Calculated properties

Ni₂Pd (#139), (101)-oriented surface, slab thickness = 7.7 Å by LDA (remark: doubtful: it includes the strain energy of another functional's geometry) => γ_surf 2.71 J m⁻²
Bi₂Ni₂TiMg (#160), (11-20)-oriented surface, slab thickness = 4.3 Å by PBE => γ_surf 0.99 J m⁻²
SnRbCsBr₃I₃ (#5) by PBEsol (remark: doubtful: the cell and its end members may not have kept one structure) => energy relative to the composition-weighted average of Cs₂SnBr₃I₃ and Rb₂SnBr₃I₃ in their Fmm2 forms 0.477 meV/atom
NaCl-type hafnium carbide, (001)-oriented surface, slab thickness = 13.9 Å by PBE => average nearest-neighbor distance 2.279 Å, film thickness (nucleus to nucleus) 11.65 Å, closest atom–atom distance 2.222 Å
AlIn₂PAs₂ (#8), neutral P-on-As antisite (next to 2 Al and 2 In), 36-atom supercell, elemental reference states by PBE => formation enthalpy -0.06 eV
indium antimonide (InSb), (110)-oriented surface, slab thickness = 9.3 Å by PET-OMAD-S+D3(BJ) (machine-learned potential) => γ_surf 0.64 J m⁻²
ScYN₂ (#123), (110)-oriented surface, slab thickness = 7.0 Å by SevenNet-0+D3(BJ) (machine-learned potential) => γ_surf 1.44 J m⁻²
PtRh (#123) by PBEsol => lattice parameter a 2.723 Å, lattice constant c 3.842 Å, mass per unit volume 17.37 g/cm³, average nearest-neighbor distance 2.720 Å, closest atom–atom distance 2.720 Å
Cd6S3Te2Se (P31m) by PET-OMat-S (machine-learned potential) => Voigt–Reuss–Hill shear modulus 14.29 GPa, Hill-averaged Young's modulus 38.67 GPa, Γ-point frequency of the computational cell's topmost phonon branch 245.0 cm-1, energy relative to the composition-weighted average of Cd₂SSe and Cd₂STe in their P3m1 forms -0.353 meV/atom, polycrystalline Poisson's ratio ν (Hill average) 0.353, v_L (polycrystal) 3.514 km s⁻¹
Ga₂BaAs₂ (#14), (010)-oriented surface, slab thickness = 5.1 Å by PBE0@PBE => EA 2.14 eV
titanium dioxide-II (#60), (010)-oriented surface, slab thickness = 8.4 Å by HSE06 => E_vac − E_VBM 8.14 eV [measured: TiO2 (anatase, I41/amd): ionisation energy = 7.3 eV (valence band maximum relative to vacuum)]
SnBi₂PbO₆ (#146), substitutional Zr impurity at the Bi site (site 2 of 2), site fraction 1/8 by MACE-MPA-0 (machine-learned potential) => substitution energy -6.27 eV
rock-salt NaF (Fm-3m), (001) surface, 11.3 Å film by HSE06@PBE => E_vac − E_VBM 8.66 eV
hessite (silver telluride), (010)-oriented surface, slab thickness = 4.4 Å by LDA (remark: doubtful: it includes the strain energy of another functional's geometry) => γ_surf 0.46 J m⁻²
HgZnSTe (#156) by PBEsol (remark: doubtful: the cell and its end members may not have kept one structure) => energy relative to the composition-weighted average of Zn₂STe and Hg₂STe in their P3m1 forms -6.336 meV/atom
normal spinel magnesium orthostannate, substitutional In impurity at the Sn site, site fraction 1/4 by PBEsol (remark: doubtful: the moment doesn't fit the electron count, so bands are partly filled on this k-mesh) => cell spin magnetic moment 0.729 Bohr magnetons, largest on-site spin moment 0.101 Bohr magnetons
NbVO5 (P1) by revPBE => theoretical largest gap near E_F 1.715 eV, theoretical ε(lowest unoccupied) − ε(highest occupied) 1.715 eV
Ti₆WTaC₈ (#10) by PBE => density of electronic states g(E) within roughly 0.4 eV on either side of the Fermi level 0.262 states/eV per atom
titanium tetrabromide (TiBr₄) (#15) by GW (G₀W₀@PBE) => theoretical band gap E_g 3.60 eV
Al₂AsPO₈ (#82), neutral Al-site vacancy, supercell size: 24 atoms by AM05 => cell spin magnetic moment 3 Bohr magnetons, largest on-site spin moment 0.723 Bohr magnetons
AlLaTe₃ (#119), substitutional Sr impurity at the La site, site fraction 1/5 by LDA => theoretical largest gap near E_F 0.202 eV, theoretical ε(lowest unoccupied) − ε(highest occupied) 0.000 eV
AlGaInSb₃ (#6) by PET-OMat-S+D3(BJ) (machine-learned potential) => polycrystalline transverse sound velocity 2.149 km s⁻¹, θ_D^el 227.3 K
Al₅P₂As₃ (#44), neutral P-on-As antisite (site 1 of 2), supercell size: 30 atoms by PBEsol => mean radial displacement of the defect's first coordination shell (positive outward) -0.063 Å, maximum host-atom displacement 0.064 Å
CaCo2As2 (I4/mmm), Cu substituting for Co, 25% Cu by LDA => density of electronic states g(E) within roughly 0.4 eV on either side of the Fermi level 0.675 states/eV per atom, degree of spin polarisation around E_F -10.96 %, cell spin magnetic moment 1.914 Bohr magnetons, largest on-site spin moment 0.688 Bohr magnetons
CaF2-type platinum dialuminide, (111)-oriented surface, slab thickness = 6.8 Å by PBEsol => average nearest-neighbor distance 2.498 Å, film thickness (nucleus to nucleus) 4.576 Å, closest atom–atom distance 2.491 Å
Zr₂HfN₃ (#164), substitutional Nb impurity at the Hf site, site fraction 1/4 by PBE => lattice parameter a 3.229 Å, lattice constant c 7.912 Å, ⟨d⟩ from the doped site to its 6 NNs 2.285 Å, lattice volume change on a per-atom basis -0.646 %
orthorhombic ruthenium diboride, substitutional Ni impurity at the Ru site, site fraction 1/8 by PBEsol => substitution energy 1.46 eV
Al2GaP2As (Imm2), (010) surface, 7.9 Å film by PBE => average nearest-neighbor distance 2.373 Å, film thickness (nucleus to nucleus) 6.433 Å, closest atom–atom distance 2.345 Å
silver gallium oxide (AgGaO₂) (#156) by SevenNet-0 (machine-learned potential) (remark: without LO-TO splitting) => highest Γ-point phonon frequency 724 cm-1 [measured: AgGaO2 (3-layer polytype, R-3m): highest zone-centre phonon = 674 cm⁻¹ (powder, Raman)]
MoSeTe (#6) by PBE+D3(BJ) => enthalpy of formation -0.40 eV/atom
indium arsenide (InAs), substitutional Ge impurity at the As site, 25% Ge doping by PBE (remark: doubtful) => cell spin magnetic moment 0.402 Bohr magnetons, largest on-site spin moment 0.068 Bohr magnetons
PbSiGe2 (P3m1), neutral Si-on-Ge antisite (next to 3 Ge and 1 Pb), 32-atom cell by PBEsol => mean radial displacement of the defect's first coordination shell (positive outward) -0.039 Å, maximum host-atom displacement 0.051 Å